First-principles data

Ba₄Si₂O in No. 11; DFT-r2SCAN; cell volume per atom 34.1 Å3/atom
CaZrSi₂O₇ in No. 5; DFT-PBEsol; cell volume per atom 12.4 Å3/atom; vs observed: volume = 12.38 Å³/atom (diffraction)
BaMg(CO₃)₂ in No. 167; DFT-r2SCAN; cell volume per atom 12.2 Å3/atom; vs observed: BaMg(CO3)2 (R32): volume = 12.21 Å³/atom (diffraction)
CsPrS₂ in No. 166; DFT-r2SCAN; cell volume per atom 32.0 Å3/atom